At the r2SCAN+D4 level, Zr₂TiTe₂ (space group I4/mmm, tetragonal) shows a magnetization M of 0.00 Bohr magnetons per atom. According to TASK, Ba₂YNbO₆ (space group Fm3̄m, cubic) has a computed E_g^dir − E_g (TASK) of 0.00 eV. At the DFT-r2SCAN level, Li₈Sr (space group P4/nnc, tetragonal) shows an E_f of 0.04 eV atom⁻¹. At the DFT-PBE level, KAl2S2I3 (space group P-1) (no spin) shows a volume of 49.2 Å³/atom. At the spin-polarised G0W0 from r2SCAN (with PBE+U's spin-orbit coupling added) level, MnO₂ (space group I4/m, tetragonal) (start: r²SCAN) shows a r2SCAN+G0W0 band gap with SOC of 2.17 eV, a conduction band edge spin splitting (r2SCAN+G0W0 with SOC) of 0.00 eV and an onset of unoccupied d states measured from the conduction band bottom (G0W0+SOC, r2SCAN starting point) of 0.00 eV. At the DFT-r2SCAN level, KLaO₂ (space group I4₁/amd, tetragonal) shows a magnetization M of 0.00 Bohr magnetons per atom. According to r2SCAN+rVV10, rhombohedral perovskite CsGeCl₃ has a volume of 30.7 Å³/atom. According to DFT-HSE06, Cs₃Zn₄Sb₅O₁₈ (space group R32, rhombohedral) has a computed min. direct gap of 3.71 eV. At the DFT-PBE level, MnGa3As4 (space group I-42m) shows a magnetization M of 0.50 Bohr magnetons per atom. At the HSEsol level, RbCdP (space group I4₁md, tetragonal) shows a volume of 27.5 Å³/atom. According to r2SCAN+rVV10, VO(OH)₂ (space group C2/c, monoclinic) has a theoretical density of 3.36 g/cc, an energy relative to the most stable decomposition products of 2 meV/atom and a cohesive energy of 4.90 eV atom⁻¹. Measurements on it find a density of 3.24 g/cm³ (duttonite, calculated from X-ray cell). According to DFT-r2SCAN, CrRuAs (space group Pnma, orthorhombic) has a volume of 14.8 Å³/atom. At the DFT-r2SCAN level, Ni₂Si (space group P6̄2m, hexagonal) shows a theoretical density of 7.51 g/cc, an energy relative to the most stable decomposition products of -42 meV/atom, a cohesive energy of 5.18 eV atom⁻¹ and a density of states at the Fermi energy of 0.30 per eV per atom. In the lab, Ni2Si (orthorhombic, Pnma) shows a density of 7.4 g/cm³ (298 K). At the r2SCAN+rVV10 level, LiFe2VS4 (space group P-42m) shows a largest local moment of 2.87 μB, a magnetic polarization J of 0.00 T and an energy change from FM to the most stable non-FM ordering of -69 meV per magnetic atom. According to G0W0 from r2SCAN, before the exciton, RbSc(SeO₄)₂ (space group P3̄, trigonal) has a computed fundamental gap from G0W0 without electron–hole interaction of 7.67 eV. At the DFT-PBEsol level, CrVO4-type InVO₄ shows a volume of 13.6 Å³/atom. Experiment gives InVO4 (Cmcm) a volume of 13.53 Å³/atom (diffraction).